{"compound": "zirconium tin selenide (ZrSnSe4)", "space_group": "P-4m2", "method": "SevenNet-l3i5 (machine-learned potential)", "volume [Å³ per atom]": 26}
{"compound": "tantalum vanadium sulfide (TaVS5)", "space_group": "I4mm", "system": "at p = 6 GPa", "method": "PBE", "volume [Å³ per atom]": 27}
{"compound": "Cd6S4SeTe", "space_group": "P3m1", "method": "MACE-MPA-0 (machine-learned potential)", "volume [Å³ per atom]": 29}
{"compound": "titanium oxide (TiO2)", "space_group": "P42/nmc", "measured": "TiO2 (P42/mnm): volume 10.38 Å³/atom (diffraction)", "method": "Buckingham (force field)", "volume [Å³ per atom]": 10}
{"compound": "LiNiZn2 intermetallic", "space_group": "Fm-3m", "method": "PBEsol", "volume [Å³ per atom]": 12}
{"compound": "La4TiCAs4", "space_group": "P-6m2", "system": "at 2 GPa", "method": "PBEsol", "volume [Å³ per atom]": 30}
{"compound": "ZnAg3", "space_group": "Cmmm", "method": "revPBE", "volume [Å³ per atom]": 18}
{"compound": "Sr2CdP2", "space_group": "Ibam", "method": "PBE+D3", "volume [Å³ per atom]": 27}
{"compound": "barium niobium oxide (Ba4Nb2O9)", "space_group": "P63/m", "system": "ε_biax = +0.8% in the (0001) plane", "method": "PBEsol", "volume [Å³ per atom]": 18}
{"compound": "ordered Ga0.75Al0.25N", "space_group": "Pm", "method": "GFN1-xTB (tight binding)", "volume [Å³ per atom]": 13}
{"compound": "Cd4SeSTe2", "space_group": "Pm", "system": "-2.4% biaxial strain in the (001) plane", "method": "PET-OMat-S (machine-learned potential)", "volume [Å³ per atom]": 31}
{"compound": "TeSe5", "space_group": "C2", "system": "ε_biax = -2.4% in the (001) plane", "method": "PBE+D3(BJ)", "volume [Å³ per atom]": 25}